Computed values

Calculations on Al2As2GaP (I-4m2) with GW (G0W0@PBE) yield a calculated minimum direct band gap of 2.075 eV. Calculations on B2InN3 (Cmc21) (-0.75% biaxial strain in the (100) plane) with PBEsol (remark: without LO-TO splitting) yield a highest phonon wavenumber at q = 0 (without LO–TO splitting) of 1050 cm-1. With PBEsol, we obtain for CdIn2GeO6 (P-6m2) (at 10 GPa) a density of states within about 0.2 eV of the Fermi energy of 0.086 states/eV per atom. With PBEsol, we obtain for Ni2P (P-62m) (-3.6% uniaxial strain along [0001]) a density of states within about 0.2 eV of the Fermi energy of 0.625 states/eV per atom. Calculations on Al6N5P (P3m1) with RPBE yield a calculated band-gap energy of 0.00 eV. With PBE+D3(BJ), we obtain for IPZn2 (P3m1) a lowest optical phonon frequency at Γ (imaginary shown as negative) of 43.29 cm-1. Calculations on tetragonal sodium metatantalate with PBE yield an atomic volume of 12.3 A^3/atom. When NaTaO3 (Pnma) is measured, the volume is 11.74 Å³/atom (diffraction). With PBEsol, we obtain for a sheet of GeS4Sb2 (remark: doubtful) an E_vac − E_VBM of 5.89 eV. Calculations on Al2CoRu (I41/amd) with PBEsol yield a formation energy from the elements of -0.63 eV/atom. Calculations on Ge3S2Se (P-3m1) with PBEsol yield a D_calc of 5.038 g/cm^3, a nearest-neighbor distance averaged over all atoms of 2.694 Å, a lattice parameter along the a axis of 3.831 Å, a lattice parameter c of 9.361 Å and a mean bond length between the Ge site and its 6 nearest neighbours of 2.707 Å. Calculations on O6PbSrTa2 (P4/mmm) (+0.75% biaxial strain in the (110) plane) with r²SCAN yield a lattice parameter along the a axis of 4.035 Å, a lattice parameter c of 8.170 Å, a D_calc of 9.397 g/cm^3, a nearest-neighbor distance averaged over all atoms of 2.184 Å, a shortest O–neighbor distance in the first coordination shell of 2.018 Å and a distance from O to its farthest first-shell neighbor of 2.066 Å. Calculations on LaLi3PSb (P3m1) with PBE yield a formation energy from the elements of -0.93 eV/atom. Calculations on Ge3Sn4 (C2/m) (+2.4% biaxial strain in the (010) plane) with r2SCAN+rVV10 yield a calculated band-gap energy of 0.00 eV. With HSE06, we obtain for tungsten triselenide (P-421m) (-1.6% biaxial strain in the (001) plane) (remark: doubtful: the step to a band edge, which was taken from another method's bands, may not hold here) a calculated band-gap energy of 0.65 eV. With SevenNet-0 (machine-learned potential), we obtain for Ga2PbTe4 (I-4m2) (remark: without LO-TO splitting) a highest phonon wavenumber at q = 0 (without LO–TO splitting) of 182 cm-1. Calculations on ordered Ga0.75Al0.25As (R3m) (+3% uniaxial strain along [1-100]) with PET-OMat-S (machine-learned potential) yield a strain energy of 6.653 meV atom⁻¹ and a σ_uniaxial (tensile > 0) of 2.962 GPa. Calculations on MgS2Sr (P4/mmm) with PBEsol yield a formation energy from the elements of -1.67 eV/atom. With GFN1-xTB (tight binding), we obtain for Co2GeNi2Si3 (Pm) (-4.5% biaxial strain in the (100) plane) an atomic volume of 12.4 A^3/atom. With PBE, we obtain for LiNbO3-type zinc metagermanate (R3c) (+2% biaxial strain in the (10-10) plane) an atomic volume of 10.2 A^3/atom. With PW91, we obtain for GeO4Ti (Pmmm) a hole effective mass mh* harmonically averaged over directions of 1.793 m0. Calculations on cubic perovskite strontium titanium trioxide with GW (G0W0@PBE) yield a calculated band-gap energy of 3.19 eV. Experimentally, it has a band gap of 3.2 eV (cubic perovskite). With LDA, we obtain for GaMo4Se8 (F-43m) (-0.8% biaxial strain in the (001) plane) (remark: doubtful) a density of states within about 0.4 eV of the Fermi energy of 0.387 states/eV per atom. Calculations on ordered Si0.5Ge0.5 (Pmma) (-0.5% biaxial strain in the (001) plane) with PBE (remark: without LO-TO splitting) yield a highest phonon wavenumber at q = 0 (without LO–TO splitting) of 471 cm-1. Experimentally, Si0.5Ge0.5 (diamond-type random alloy, Fd-3m) has a highest zone-centre phonon of 490 cm⁻¹ (film, 300 K, Raman scattering). Calculations on gallium(III) antimonide (Cmcm) (at 2 GPa) with r²SCAN yield a D_calc of 6.912 g/cm^3, a nearest-neighbor distance averaged over all atoms of 2.793 Å and a minimum pair distance r_min around Ga sites of 2.793 Å. In experiments on GaSb (F-43m) at ambient pressure, the density is 5.619 g/cm³ (single crystal, 293 K). Calculations on beta-cobalt metal with r²SCAN yield a density of states within about 0.2 eV of the Fermi energy of 0.645 states/eV per atom, a ⟨vF⟩ of 5.398 10⁵ m/s, an electron spin polarization in an energy window around EF of -60.68 %, a polycrystalline shear modulus in the Voigt-Reuss-Hill approximation of 105.2 GPa, an E_VRH of 270.3 GPa and an elastic stiffness constant C11 of 282.6 GPa. Experiment gives it a Young's modulus of 199.7 GPa (β (fcc), 298 K) and a C11 of 225 GPa (298 K). Experiment gives Co (ε, hexagonal, P63/mmc) a shear modulus of 76 GPa. Calculations on Hf2Si6Ti (C222) with PBEsol yield a D_calc of 6.963 g/cm^3, a nearest-neighbor distance averaged over all atoms of 2.605 Å, a lattice parameter along the a axis of 4.823 Å, a b lattice parameter of 8.433 Å, a lattice parameter c of 6.724 Å and a mean bond length between the Hf site and its 10 nearest neighbours of 2.751 Å. With r²SCAN, we obtain for Zn4SSe2Te (P3m1) (+0.8% biaxial strain in the (0001) plane) an effective mass of electrons of 0.15 m0. Calculations on C2N2NbTaW2 (Pmm2) (+1.5% biaxial strain in the (001) plane) with MACE-MPA-0 (machine-learned potential) yield an atomic volume of 10.7 A^3/atom. With PBE+D3(BJ), we obtain for Br6PbSn (R3) a D_calc of 4.907 g/cm^3, a nearest-neighbor distance averaged over all atoms of 2.698 Å, a lattice parameter along the a axis of 7.208 Å, a lattice parameter c of 18.17 Å and a mean bond length between the Br site and its 2 nearest neighbours of 2.848 Å. Calculations on monostrontium ruthenate (I4/mcm) (-1% biaxial strain in the (001) plane) with MACE-MPA-0 (machine-learned potential) yield an atomic volume of 12.4 A^3/atom. Experimentally, unstrained SrRuO3 (Pnma) has a volume of 12.08 Å³/atom (diffraction). With PBE, we obtain for hexagonal zinc monosulfide (-1% biaxial strain in the (0001) plane) a static dielectric constant κ of 9.0. In the lab, unstrained ZnS (phase not stated) shows a static permittivity of 8.32 (298 K, component 11, clamped, at 10 kHz). Calculations on gallium monosulfide (F-43m) with vdW-DF-cx yield a density of states within about 0.2 eV of the Fermi energy of 0.725 states/eV per atom, a ⟨vF⟩ of 3.923 10⁵ m/s and a ΔE relative to R-3m of 450.1 meV atom⁻¹.